Computed values

- LiCl (P63mc): HSE06 calculated least direct gap 7.35 eV [lab value: LiCl (Fm-3m): band gap = 9.4 eV]